Calculated properties

Compound	Space group	System	Theory	Remark	Result	expt.
tetragonal O4SiTi	I-4m2, no. 119	constrained to the TiGeO4 lattice	hybrid DFT (HSE06)	-	theoretical minimum direct energy gap 3.828 eV	-
rhombohedral Pb3STe3Zn	R3m, no. 160	-	DFT (r2SCAN)	doubtful: the gap is so narrow that the bands may be inverted	conduction-band effective mass 0.15 m_e	-
cubic Al3Ir	Pm-3n, no. 223	-	WC	-	theoretical bandgap energy 0.00 eV	-
tetragonal Ge2LaPdSi	I4mm, no. 107	under biaxial strain of +2% in the (100) plane	OFR2	-	V/N 19.6 Å³/atom	-
AgCNS	Pnnm	-	DFT (r2SCAN)	-	V/N 20.2 Å³/atom	volume = 20.16 Å³/atom (diffraction)
monoclinic CaCdO6SrTe	Cm, no. 8	-	DFT (PBEsol)	-	softest optical mode frequency at q = 0 (negative if unstable) 19.81 cm^-1; direction-averaged optical dielectric constant 4.310; polarization-averaged long-wavelength refractive index 2.076	-
CaAuAs	P63mc	-	DFT (LDA)	-	Voigt–Reuss–Hill shear modulus 36.21 GPa; isotropic Young's modulus in the Voigt–Reuss–Hill (VRH) scheme 92.74 GPa; elastic modulus C11 174.3 GPa; elastic modulus C12 97.32 GPa; elastic modulus C13 35.28 GPa; elastic modulus C33 64.22 GPa	-
Y2SH4	R-3m	-	PET-OMat-S+D3(BJ) (machine-learned potential)	-	bulk elastic modulus 90 GPa	-
tetragonal AsGaNi6	P4/mmm, no. 123	-	rev-vdW-DF2	-	E_form -0.26 eV/atom	-
monoclinic HfSSe3Ti	C2, no. 5	-	r2SCAN+rVV10	-	highest Gamma-point phonon wavenumber of the calculated cell 325.2 cm^-1; alloy formation enthalpy from the C2/c parent compounds HfTiS4 and HfTiSe4 3.966 meV/atom	-
monoclinic O6PbTa2	C2/m, no. 12	-	DFT (r2SCAN)	-	E_form -2.72 eV/atom	-
Ba2SrCa3Mg6	C2/m	-	DFT (PBEsol)	-	V/N 33.8 Å³/atom	-